{"formula": "calcite-type vanadium borate", "xc": "r²SCAN", "formation energy [eV per atom]": -2.62}
{"formula": "tetragonal AIS", "xc": "vdW-DF-cx", "formation energy [eV per atom]": -0.41}
{"formula": "HgCdSBr", "sg": "Cmmm", "xc": "BLYP", "formation energy [eV per atom]": -0.48}
{"formula": "CsCl-type thallium(I) bromide", "observed": "formation enthalpy = -173.2 kJ/mol (298.15 K)", "xc": "PBE+D3", "remark": "D3 may have made this false", "formation energy [eV per atom]": -0.85}
{"formula": "Pr-Ni compound PrNi", "sg": "Cmcm, orthorhombic", "observed": "formation enthalpy = -56.19 kJ/mol (powder, high-temperature direct synthesis calorimetry)", "xc": "rev-vdW-DF2", "formation energy [eV per atom]": -0.33}
{"formula": "thortveitite-type manganese(II) pyrophosphate", "xc": "BLYP", "formation energy [eV per atom]": -2.00}
{"formula": "marokite (CaMn₂O₄)", "xc": "LAK", "formation energy [eV per atom]": -2.54}
{"formula": "AuCu3-type TmIn₃", "xc": "LAK", "formation energy [eV per atom]": -0.41}
{"formula": "Zn₂In₂S₅ (zinc indium sulfide)", "sg": "R3m, rhombohedral", "xc": "r²SCAN", "formation energy [eV per atom]": -0.78}
{"formula": "Gd-Ni compound GdNi", "sg": "Cmcm, orthorhombic", "observed": "formation enthalpy = -60 kJ/mol (298 K, high temperature calorimetry)", "xc": "rev-vdW-DF2", "formation energy [eV per atom]": -0.45}
{"formula": "Lu-Co compound LuCo₃", "sg": "R-3m, rhombohedral", "xc": "vdW-DF2", "formation energy [eV per atom]": -0.26}
{"formula": "Mn₃B₄ (manganese boride)", "sg": "Immm, orthorhombic", "observed": "formation enthalpy = -236.4 kJ/mol (orthorhombic, 298 K)", "xc": "PET-OMATPES (a learned potential that was trained on r2SCAN), at its own relaxed structure and not DFT's", "formation energy [eV per atom]": -0.43}
{"formula": "sulvanite (Cu₃VS₄)", "xc": "OFR2", "formation energy [eV per atom]": -0.66}
{"formula": "iridium sesquisulfide", "sg": "Pbcn, orthorhombic", "observed": "formation enthalpy = -56 kcal/mol (298 K)", "xc": "optB86b-vdW", "formation energy [eV per atom]": -0.43}
{"formula": "bis-boronic acid", "sg": "P2₁/c, monoclinic", "observed": "H4B2O4 (phase not stated): formation enthalpy = -1410 kJ/mol, or -1.461 eV/atom (single crystal, 298.15 K, solution reaction calorimetry)", "xc": "rev-vdW-DF2", "formation energy [eV per atom]": -1.40}
{"formula": "Cl1 O3 Pb1 V1", "sg": "Pnma, orthorhombic", "xc": "revPBE+D3", "formation energy [eV per atom]": -1.84}
{"formula": "tetragonal potassium dioxide", "case": "on the r2SCAN structure", "observed": "formation enthalpy = -0.978 eV/atom (298 K)", "xc": "RPA", "formation energy [eV per atom]": -0.95}
{"formula": "Pd-Sn compound PdSn₂", "sg": "I4₁/acd, tetragonal", "observed": "formation enthalpy = -150 kJ/mol, or -0.518 eV per atom (at 300 K, by direct drop calorimetry)", "xc": "RPBE", "formation energy [eV per atom]": -0.34}
{"formula": "Pb₃Bi₂S₆ (lead bismuth sulfide)", "sg": "Cmcm, orthorhombic", "xc": "LAK", "remark": "it relaxed far from the starting structure", "formation energy [eV per atom]": -0.57}
{"formula": "Mn5Si3-type Y₅Si₃", "xc": "PBE0", "formation energy [eV per atom]": -0.81}
{"formula": "Li3N", "sg": "P6/mmm", "observed": "formation enthalpy = -39.42 kcal/mol (298.15 K, weighted mean of two determinations, solution calorimetry)", "xc": "r2SCANh", "formation energy [eV per atom]": -0.44}
{"formula": "erbium(III) chloride", "sg": "C2/m, monoclinic", "observed": "formation enthalpy = -229.1 kcal/mol, or -2.484 eV/atom (298 K)", "xc": "SCAN", "formation energy [eV per atom]": -2.61}
{"formula": "corundum-type Mg₄Ta₂O₉", "xc": "revPBE", "formation energy [eV per atom]": -2.67}
{"formula": "STGS", "sg": "P321, trigonal", "xc": "r2SCANh", "formation energy [eV per atom]": -2.95}
{"formula": "Yb₂CdS₄ (ytterbium cadmium sulfide)", "sg": "Fd-3m, cubic", "xc": "HSE06, corrected for spin-orbit coupling", "formation energy [eV per atom]": -1.68}
{"formula": "bismuth oxide iodate", "sg": "Pca2₁, orthorhombic", "xc": "HSE06, corrected for spin-orbit coupling", "formation energy [eV per atom]": -0.54}
{"formula": "mercuric sulfate", "sg": "Pmn2₁, orthorhombic", "observed": "formation enthalpy = -704 kJ/mol (orthorhombic)", "xc": "HSEsol", "formation energy [eV per atom]": -1.16}
{"formula": "claudetite (As2O3)", "sg": "P21/c", "observed": "formation enthalpy = -313 kcal/mol for As4O6 (monoclinic, 298 K)", "xc": "rVV10", "formation energy [eV per atom]": -1.27}
{"formula": "Sc₅Si₃ (scandium silicide)", "sg": "P6₃/mcm, hexagonal", "observed": "formation enthalpy = -0.9316 eV/atom (solute-solvent drop calorimetry at 1473 K)", "xc": "r2SCAN+D4", "formation energy [eV per atom]": -0.83}
{"formula": "orthorhombic potassium thioantimonate", "xc": "rev-vdW-DF2", "formation energy [eV per atom]": -0.95}
{"formula": "Ba2BiInSe5", "sg": "Cmc21", "xc": "r2SCAN+rVV10", "formation energy [eV per atom]": -1.45}
{"formula": "Ba1 Ga2 Ge2 O8", "sg": "P2₁/c, monoclinic", "xc": "r2SCANh", "formation energy [eV per atom]": -2.23}